At the BEEF-vdW level, WTaAl2 in Cmmm shows a cell volume per atom of 16.2 Å³/atom.

At the r²SCAN+D3(BJ) level, Sb3P in P-1, no. 2 shows a cell volume per atom of 28.8 Å³/atom.

According to PET-OMat-S (machine-learned potential), ErWO4 in Cmmm, no. 65 has a cell volume per atom of 13.3 Å³/atom.

At the PET-OMat-S (machine-learned potential) level, HfZnGa2 in C2/m, no. 12 shows a cell volume per atom of 16.7 Å³/atom.

According to vdW-DF-cx, Fe3GaAl2 in P4/mmm has a cell volume per atom of 11.8 Å³/atom.

According to MS-B86bl, PtTe2 in Fd-3m, no. 227 has a cell volume per atom of 29.9 Å³/atom. Measurements on PtTe2 (P-3m1) find a volume of 24.43 Å³/atom (diffraction).

According to DFT-PBEsol, Zr5Pt3 in P-4m2 has a cell volume per atom of 18.6 Å³/atom.

According to DFT-PBEsol, Ba2Cd2O2SeTe in P3m1, no. 156 has a cell volume per atom of 25.9 Å³/atom.

At the vdW-DF2 level, PbHg2SeTe2 in P3m1 shows a cell volume per atom of 33.3 Å³/atom.

At the hybrid DFT (HSE06) level, Zn4Se2STe in Pm shows a cell volume per atom of 23.7 Å³/atom.

At the DFT-PBEsol level, NbAu2Zn3 in P4/mmm shows a cell volume per atom of 15.4 Å³/atom.

According to DFT (r2SCAN), TlO in I4/mmm has a cell volume per atom of 20.3 Å³/atom.

At the HSE12 level, Ag3As in Pmmn, no. 59 shows a cell volume per atom of 18.0 Å³/atom.

According to DFT-PBEsol, CaPd2Sn in C2/m, no. 12 has a cell volume per atom of 20.5 Å³/atom.

According to SG4, RuCu4 in I4/mmm has a cell volume per atom of 11.9 Å³/atom.

According to DFT-PBEsol, Sr3Sc2O7 in I4/mmm, no. 139 has a cell volume per atom of 14.2 Å³/atom.

According to PET-OMat-S (machine-learned potential), AgHg2InS4 in Cm, no. 8 has a cell volume per atom of 26.2 Å³/atom.

At the DFT (LDA) level, BN in F-43m, no. 216 (under biaxial strain of +0.5% in the (111) plane) shows a cell volume per atom of 5.8 Å³/atom. In experiments on unstrained BN (F-43m), the volume is 5.91 Å³/atom (diffraction).

According to DFT (r2SCAN), La4Ag3Zn in P4/mmm, no. 123 (external pressure of 8 GPa) has a cell volume per atom of 24.4 Å³/atom.

At the DFT (r2SCAN) level, Y3CuSnS7 in P63, no. 173 shows a cell volume per atom of 21.4 Å³/atom.

According to DFT (r2SCAN), VAu4 in I4/mmm, no. 139 (under biaxial strain of -1.5% in the (001) plane) has a cell volume per atom of 16.5 Å³/atom.

At the r²SCAN+SOC level, Ga2S2Te in Cc, no. 9 (under uniaxial strain of -1.5% in the [100] direction) shows a cell volume per atom of 25.9 Å³/atom.

According to MS-B86bl, CuIrNi2Al4 in Pmm2, no. 25 has a cell volume per atom of 12.6 Å³/atom.

According to DFT (r2SCAN), ScAgSSe in Cm, no. 8 (under biaxial strain of -3% in the (010) plane) has a cell volume per atom of 20.1 Å³/atom.

According to DFT (r2SCAN), RbK4CuO2S in P4/mmm, no. 123 has a cell volume per atom of 27.1 Å³/atom.

According to DFT-PBEsol, CaCuTeF in P4/nmm (+1.5% biaxial strain in the (001) plane) has a cell volume per atom of 18.5 Å³/atom.

According to MACE-MPA-0+D3(BJ) (machine-learned potential), ZrSn2S2Se4 in P3m1, no. 156 has a cell volume per atom of 24.4 Å³/atom.

At the DFT (LDA) level, Co2HfSi2 in I4/mmm, no. 139 (external pressure of 6 GPa) shows a cell volume per atom of 12.3 Å³/atom.

According to DFT-PBEsol, CsIF in I4/mmm has a cell volume per atom of 33.1 Å³/atom.

At the DFT-PBEsol level, rock salt GaN (under uniaxial strain of +1% in the [001] direction) shows a cell volume per atom of 9.4 Å³/atom. In experiments on unstrained GaN (P63mc), the volume is 11.52 Å³/atom (diffraction).

At the SevenNet-l3i5 (machine-learned potential) level, Ga3PSb2 in P3m1, no. 156 shows a cell volume per atom of 26.1 Å³/atom.

According to DFT (r2SCAN), GaAl2BN4 in R3m, no. 160 has a cell volume per atom of 9.6 Å³/atom.